DFT-PBE predicts that ScMnB4 (Pbam, orthorhombic) has a calculated lowest unoccupied minus highest occupied band energy on the Brillouin-zone sampling grid (can exceed the band gap, 0 if smaller than 0.1 eV) of 0.00 eV.
DFT-PBEsol predicts that niobium dioxide (Fm-3m, cubic) (under 6 GPa pressure) has a length of lattice vector a of 4.911 Å, a mass per unit volume of 7.005 g cm⁻³, a mean nearest-neighbour distance of 2.126 Å and a mean distance between the niobium site and the 8 closest atoms of 2.126 Å. Experiment gives NbO2 (I41/a) at ambient pressure a density of 5.9 g/cm³ (single crystal, 293 K).
DFT-PBE gives ZrTi3NbN5 (I4mm, tetragonal) (+3% biaxial strain parallel to (001)) an εzz (z normal to the (001) plane) of -1.262 %.
DFT-PBEsol gives VSnS4 (Cmmm, orthorhombic) a V/N of 20 Å3/atom.
DFT-PBE gives PbSiGeC (R3m, rhombohedral) a mass per unit volume of 6.460 g cm⁻³, a mean nearest-neighbour distance of 2.133 Å, a length of lattice vector a of 3.874 Å, a c-axis length of 18.98 Å and a mean distance between the lead site and the 3 closest atoms of 2.382 Å.
HSE06@PBE gives indium niobate (Cmmm, orthorhombic) (under 15 GPa pressure) a calculated E_gap of 4.3 eV.
DFT (r2SCAN) gives BAs (P63/mmc) a density of electronic states g(E) within roughly 0.2 eV on either side of the Fermi level of 0.293 states/eV per atom, a mean Fermi velocity ⟨vF⟩ of 11.73 10⁵ m/s and an energy relative to zinc blende of 1155 meV atom⁻¹.
PET-MAD-S 1.6 (machine-learned potential) gives HfZr4Ti3Si8 (Pm, monoclinic) a V/N of 17 Å3/atom.
optB86b-vdW gives Hf2N2O (Cmcm) (on the lattice of Ti2N2O) a hole conductivity effective mass (directional harmonic mean) of 0.473 mₑ.
HSE06@PBE gives In5AlP3As3 (P3m1, trigonal) a calculated minimum direct energy gap of 1.043 eV.
DFT (LDA) gives rock-salt indium nitride (+1.5% strain along the [001] axis, no transverse cell relaxation) (remark: without LO-TO splitting) a maximum zone-center phonon frequency (no LO-TO splitting) of 282 cm⁻¹. As measured, InN (F-43m) has a highest zone-centre phonon of 457 cm⁻¹ (film, Raman scattering).
DFT-PBEsol predicts that tetragonal diplatinum silicide has a length of lattice vector a of 3.930 Å, a c-axis length of 5.943 Å, a mass per unit volume of 15.13 g cm⁻³ and a mean nearest-neighbour distance of 2.464 Å. In experiments on it, a = 3.93, c = 5.91 Å (tetragonal) and the density is 16.268 g/cm³ (X-ray).
MACE-MPA-0 (machine-learned potential) predicts that TiCrC2 (P4/mmm, tetragonal) (remark: not the ground state) has an incompressibility of 263 GPa.
DFT-PBE predicts that a two-dimensional structure of WMoS2Se2 has a lowest optical phonon frequency at Γ (imaginary shown as negative) of 113.6 cm⁻¹.
PET-MAD-S 1.6 (machine-learned potential) gives Hf5CN4 (R-3m, rhombohedral) (remark: without LO-TO splitting) a maximum zone-center phonon frequency (no LO-TO splitting) of 591 cm⁻¹.
hybrid DFT (HSE06) predicts that B2NAs (P-4m2, tetragonal) (-1% biaxial strain parallel to (110)) has a calculated E_gap of 0.8 eV.
DFT (LDA) gives HfTiSi2 (P21/m) (+0.8% biaxial strain in the (001) plane) a density of electronic states g(E) within roughly 0.2 eV on either side of the Fermi level of 0.276 states/eV per atom.
HSE06@PBE gives Na3Li3P2 (P3m1, trigonal) a calculated minimum direct energy gap of 1.807 eV.
DFT-PBE gives SnGeSi6O16 (C2, monoclinic) (+2% equibiaxial strain in (010), other strain components zero) (remark: doubtful) a hole conductivity effective mass (directional harmonic mean) of 3.323 mₑ.
DFT-PBE gives In3GaSb2P2 (Cmm2, orthorhombic) (remark: without LO-TO splitting) a maximum zone-center phonon frequency (no LO-TO splitting) of 288 cm⁻¹.
GFN1-xTB (tight binding) predicts that Si5C4Ge (R3m, rhombohedral) has a V/N of 14 Å3/atom.
DFT-PBE predicts that TiRuIr2O8 (Cmm2) has a V/N of 11 Å3/atom.
DFT (LDA) predicts that a sheet of BN (remark: without LO-TO splitting) has a maximum zone-center phonon frequency (no LO-TO splitting) of 1390 cm⁻¹.
DFT-PBE gives Nb7MoN8 (Pmm2, orthorhombic) (+0.8% biaxial strain parallel to (010)) a largest N–ligand distance in the first coordination shell of 2.237 Å and an εzz (z normal to the (010) plane) of -0.459 %.